DFT results

| Formula | Space group | Functional | Volume per atom [Å^3/atom] | measured |
|---|---|---|---|---|
| Rb3Mn2Cl7 | I4/mmm | r2SCAN+U+rVV10 | 27.5 | volume 28.21 Å³/atom (diffraction) |
| delafossite CoPdO2 | R-3m, No. 166 | r2SCAN+U | 10.3 | - |
| MgTa2O6 | Pbcn | r2SCAN | 11.3 | MgTa2O6 (P42/mnm): volume 11.38 Å³/atom (diffraction) |
| BaCo3O6 (barium cobalt oxide) | C2/m, No. 12 | r2SCAN+U | 12.7 | - |
| Ba2YbSbO6 | Fm-3m, No. 225 | r2SCAN | 14.7 | volume 14.65 Å³/atom (diffraction) |
| MnTi2O5 (manganese titanium oxide) | Cmcm, No. 63 | r2SCAN+U | 11.8 | - |
| Ba4TiRu3O12 (barium titanium ruthenium oxide) | R-3m, No. 166 | r2SCAN | 13.5 | - |
| SrIrTeO6 | P312, No. 149 | r2SCAN | 14.3 | - |
| KFe2Mo2O10H3 | C2/m, No. 12 | r2SCAN+U | 12.4 | - |
| CaMgNiF6 (calcium magnesium nickel fluoride) | P-31c, No. 163 | r2SCAN+U | 12.6 | - |
| CrSn2F6 (chromium tin fluoride) | P-1, No. 2 | r2SCAN+U+rVV10 | 15.4 | - |
| ordered Mg0.2Cd0.8Te | R3m, No. 160 | r2SCAN+rVV10 | 34.4 | - |